DFT results

According to GGA-PBEsol, Fe6B2Si (space group No. 71) has a lattice parameter a of 6.580 angstrom, a unit-cell parameter b of 6.778 angstrom and a c lattice constant of 7.524 angstrom.
At the r²SCAN level, YMn4Al8 (space group No. 139) shows a lattice parameter a of 8.752 angstrom and a c lattice constant of 4.878 angstrom. Experiment gives it a = 8.86, c = 5.12 Å (tetragonal I4/mmm, powder XRD).
At the r²SCAN level, indium-site vanadium in A15 Nb3In (12.5% V doping) shows a lattice parameter a of 5.288 angstrom, a mean dopant-site bond length (CN = 12) of 2.884 angstrom and an atomic volume change ΔΩ/Ω0 of -1.190 %.
At the r²SCAN level, lead-site gallium in Na2PbI4 (space group No. 65) (substitution level 1/4) shows a lattice parameter a of 9.133 angstrom, a unit-cell parameter b of 12.95 angstrom, a c lattice constant of 4.555 angstrom, a mean dopant-site bond length (CN = 6) of 3.022 angstrom and an atomic volume change ΔΩ/Ω0 of -1.628 %.
At the r²SCAN level, silver-site lithium in PtAgCu8Al2 (space group No. 1) (substitution level 1/4) shows a lattice parameter a of 3.647 angstrom, a unit-cell parameter b of 3.741 angstrom, a c lattice constant of 11.36 angstrom, a mean dopant-site bond length (CN = 12) of 2.625 angstrom and an atomic volume change ΔΩ/Ω0 of -0.773 %.
At the r²SCAN level, sulfur-site bromine in HfZrCS (space group No. 186) (substitution level 1/8) shows a lattice parameter a of 3.410 angstrom, a c lattice constant of 12.20 angstrom, a mean dopant-site bond length (CN = 6) of 2.777 angstrom and an atomic volume change ΔΩ/Ω0 of 1.173 %.
At the r²SCAN+rVV10 level, ordered GeS0.25Se0.75 (space group No. 7) shows a lattice parameter a of 5.877 angstrom, a unit-cell parameter b of 10.91 angstrom and a c lattice constant of 5.874 angstrom.
According to r²SCAN, Al substituting for Zn in Cu4Zn3 (space group R-3) (16.7% Al) has a lattice parameter a of 10.87 angstrom, a c lattice constant of 5.061 angstrom, a mean dopant-site bond length (CN = 8) of 2.532 angstrom and an atomic volume change ΔΩ/Ω0 of 0.434 %.
At the r²SCAN level, GeSiO4 (space group Cmmm) shows a lattice parameter a of 6.045 angstrom, a unit-cell parameter b of 6.111 angstrom and a c lattice constant of 2.770 angstrom.
At the GGA-PBEsol level, Li5ReN4 (space group No. 59) shows a lattice parameter a of 6.592 angstrom, a unit-cell parameter b of 6.682 angstrom, a c lattice constant of 4.866 angstrom, a D_calc of 4.291 g/cm³, an avg. NN distance rNN of 1.937 angstrom and a shortest interatomic distance d_min of 1.827 angstrom. Experimentally, Li5ReN4 (Pmmn) has a = 6.726, b = 6.632, c = 4.896 Å (293 K, powder X-ray diffraction, on the paper's own axes).
At the GGA-PBEsol level, Gd4Nb4PO15 (space group No. 1) shows a lattice parameter a of 6.686 angstrom, a unit-cell parameter b of 6.981 angstrom and a c lattice constant of 7.176 angstrom.
According to r²SCAN, iridium-site silver (6-fold site) in La3Ir7Pd2 (space group No. 12) (substitution level 1/21) has a lattice parameter a of 9.304 angstrom, a unit-cell parameter b of 5.373 angstrom, a c lattice constant of 9.460 angstrom, a mean dopant-site bond length (CN = 6) of 2.784 angstrom and an atomic volume change ΔΩ/Ω0 of 0.535 %.
At the r²SCAN level, Ba2LaZrO6 (space group C2/m) shows a lattice parameter a of 10.68 angstrom, a unit-cell parameter b of 6.166 angstrom and a c lattice constant of 6.242 angstrom.
At the r²SCAN level, aluminum-site arsenic in B1 aluminum nitride (substitution level 1/27) shows a lattice parameter a of 4.064 angstrom, a mean dopant-site bond length (CN = 6) of 2.131 angstrom and an atomic volume change ΔΩ/Ω0 of 1.950 %.
According to r²SCAN, molybdenum-site tungsten (next to 5 Ge and 4 Si) in TaMo3Si2Ge6 (space group No. 6) (substitution level 1/6) has a lattice parameter a of 6.331 angstrom, a unit-cell parameter b of 3.422 angstrom, a c lattice constant of 8.616 angstrom, a mean dopant-site bond length (CN = 9) of 2.659 angstrom and an atomic volume change ΔΩ/Ω0 of -0.045 %.
At the GGA-PBEsol level, silicon-site germanium in PuRu2Si2 (space group No. 139) (substitution level 1/10) shows a lattice parameter a of 4.104 angstrom, a c lattice constant of 9.725 angstrom, a mean dopant-site bond length (CN = 5) of 2.448 angstrom and an atomic volume change ΔΩ/Ω0 of 0.626 %.
At the r²SCAN level, HfNbMo2N4 (space group P3m1) shows a lattice parameter a of 2.970 angstrom and a c lattice constant of 11.06 angstrom.
According to r²SCAN, Mo4BSi (space group No. 124) has a lattice parameter a of 5.727 angstrom, a c lattice constant of 4.853 angstrom, a D_calc of 8.822 g/cm³, an avg. NN distance rNN of 2.381 angstrom and a shortest interatomic distance d_min of 2.372 angstrom.
At the r²SCAN level, palladium-site iridium (6-fold site) in MgPd3O6 (space group No. 65) (substitution level 1/12) shows a lattice parameter a of 7.090 angstrom, a unit-cell parameter b of 9.887 angstrom, a c lattice constant of 3.137 angstrom, a mean dopant-site bond length (CN = 6) of 1.987 angstrom and an atomic volume change ΔΩ/Ω0 of 0.333 %.
According to r²SCAN, Ni2CoIn2 (space group No. 164) has a lattice parameter a of 4.125 angstrom, a c lattice constant of 5.380 angstrom, a D_calc of 8.502 g/cm³, an avg. NN distance rNN of 2.519 angstrom and an average distance d_avg from Co to the 6 nearest atoms of 2.489 angstrom.
According to r²SCAN, Sc4ZrAg (space group No. 123) has a lattice parameter a of 3.237 angstrom, a c lattice constant of 13.21 angstrom, a D_calc of 4.545 g/cm³, an avg. NN distance rNN of 3.082 angstrom and a shortest interatomic distance d_min of 2.956 angstrom.
According to HSE, Ag2CdGeS2Se2 (space group No. 42) has a lattice parameter a of 8.043 angstrom, a unit-cell parameter b of 8.252 angstrom, a c lattice constant of 12.00 angstrom, a D_calc of 5.194 g/cm³, an avg. NN distance rNN of 2.394 angstrom and an average distance d_avg from Ge to the 4 nearest atoms of 2.303 angstrom.
At the r²SCAN level, manganese-site aluminum in Ag4Mn3Te8 (space group No. 166) (substitution level 1/6) shows a lattice parameter a of 8.194 angstrom, a c lattice constant of 21.08 angstrom, a mean dopant-site bond length (CN = 6) of 2.798 angstrom and an atomic volume change ΔΩ/Ω0 of 0.580 %.
According to r²SCAN, tungsten-site bromine in hexagonal tungsten disilicide (space group No. 180) (substitution level 1/9) has a lattice parameter a of 4.636 angstrom, a c lattice constant of 6.687 angstrom, a mean dopant-site bond length (CN = 10) of 2.801 angstrom and an atomic volume change ΔΩ/Ω0 of 4.082 %.